Computed values

Task: estimate the rev-vdW-DF2 result for CaLi<sub>2</sub>S<sub>2</sub> (P-3m1).
Answer: volume per atom 18 Å³ per atom

Task: estimate the SevenNet-l3i5 (machine-learned potential) result for Cu<sub>2</sub>HgSiSeS<sub>2</sub>Te (Cm) (uniaxial [100] strain of -1.5%).
Answer: volume per atom 23 Å³ per atom

Q: What does HSEsol give for Ca3MnC4 (C2/m)?
A: The volume per atom is 16 Å³ per atom.

Task: estimate the MACE-MPA-0 (machine-learned potential) result for AuLaO<sub>2</sub> (P2<sub>1</sub>/m).
Answer: volume per atom 20 Å³ per atom

Task: estimate the PBEsol result for SrLaPSe (R3m) (+0.8% isotropic strain within the (0001) plane).
Answer: volume per atom 29 Å³ per atom

In the lab, NbCd3 (Pm-3m) shows a volume of 18.72 Å³/atom (diffraction).
Q: What does PET-OMAD-S (machine-learned potential) give for NbCd3 (Pm-3m)?
A: The volume per atom is 19 Å³ per atom.

Q: What does r²SCAN+D3(BJ) give for MoPtS<sub>2</sub>Se<sub>2</sub> (P-6m2)?
A: The volume per atom is 20 Å³ per atom.

Task: estimate the r²SCAN+rVV10 result for Ta2Ru3In (P4/mmm).
Answer: volume per atom 16 Å³ per atom

Q: What does HSE06 give for Sr2AuCu (Fm-3m)?
A: The volume per atom is 28 Å³ per atom.

As measured, unstrained Li (Im-3m) has a volume of 21.63 Å³/atom (293 K, diffraction).
Task: estimate the PBEsol result for body-centered cubic Li (uniaxial [001] strain of +2.4%).
Answer: volume per atom 20 Å³ per atom

Task: estimate the vdW-DF-cx result for Ta<sub>3</sub>AgAu<sub>2</sub> (C2/m).
Answer: volume per atom 17 Å³ per atom

Q: What does SCAN+rVV10 give for Cs<sub>2</sub>AuBr (R3m)?
A: The volume per atom is 46 Å³ per atom.

Task: estimate the r²SCAN+rVV10 result for Fr<sub>2</sub>Mn<sub>2</sub>BrCl<sub>5</sub> (Amm2) (remark: not the ground state).
Answer: volume per atom 29 Å³ per atom

Q: What does MACE-MPA-0+D3(BJ) (machine-learned potential) give for Ag2ZnGeS3Te (Cm)?
A: The volume per atom is 23 Å³ per atom.

Q: What does r²SCAN+rVV10 give for GeTe<sub>2</sub> (P6<sub>3</sub>mc)?
A: The volume per atom is 27 Å³ per atom.

Q: What does r2SCAN give for CaBiS<sub>2</sub>Cl (C2/m)?
A: The volume per atom is 27 Å³ per atom.

Q: What does r²SCAN+rVV10 give for Si<sub>5</sub>C<sub>4</sub>Ge (I-4)?
A: The volume per atom is 12 Å³ per atom.

Q: What does EAM (force field) give for CoAl<sub>3</sub> (Cmcm)?
A: The volume per atom is 15 Å³ per atom.

Task: estimate the MACE-MPA-0 (machine-learned potential) result for B27 TiSi.
Answer: volume per atom 15 Å³ per atom

Q: What does vdW-DF2 give for SnBi<sub>4</sub>S<sub>7</sub> (P-3m1) (uniaxial [11-20] strain of +2.4%)?
A: The volume per atom is 29 Å³ per atom.

Task: estimate the PET-OMat-S (machine-learned potential) result for HgSnBiAs (I212121).
Answer: volume per atom 35 Å³ per atom

Task: estimate the r2SCAN result for In4As3P (Cm).
Answer: volume per atom 28 Å³ per atom

Q: What does PET-OMat-S (machine-learned potential) give for ScNiCu (Cmcm)?
A: The volume per atom is 15 Å³ per atom.

Q: What does PET-MAD-S 1.6+D3(BJ) (machine-learned potential) give for BeZn2Te3 (P3m1) (at 0.5 GPa)?
A: The volume per atom is 26 Å³ per atom.